PBEsol run on TiAg (Pmma), -1.2% biaxial strain in the (010) plane finished: volume per atom = 16.2 Å^3/atom [expt.: unstrained TiAg (P4/mmm): volume 17.17 Å³/atom (diffraction)]
r2SCAN run on TaVMoRu (#99) finished: volume per atom = 15.1 Å^3/atom
PBEsol run on Y2AuZnSi2 (#187) finished: volume per atom = 19.7 Å^3/atom
PBEsol run on CaPdO3 (#182) finished: volume per atom = 13.3 Å^3/atom
PET-MAD-S 1.6 (machine-learned potential) run on GaAlAs2 (#156) finished: volume per atom = 22.9 Å^3/atom
PBEsol run on Ca4BiTeSBr (#119) finished: volume per atom = 28.8 Å^3/atom
PET-OMAD-S (machine-learned potential) run on CdZn2STeSe (#5) finished: volume per atom = 24.9 Å^3/atom
optB88-vdW run on Pt5Au (#123), (001) in-plane biaxial strain of +2.4% finished: volume per atom = 16.2 Å^3/atom
MS0 run on RbHBrI (#6) finished: volume per atom = 43.6 Å^3/atom
PBEsol run on Cd2GaAl (C2/m) finished: volume per atom = 19.3 Å^3/atom
r2SCAN run on Li2MgZnH6 (#146) finished: volume per atom = 8.9 Å^3/atom
mBEEF run on HfTiRu2 (#225) finished: volume per atom = 15.4 Å^3/atom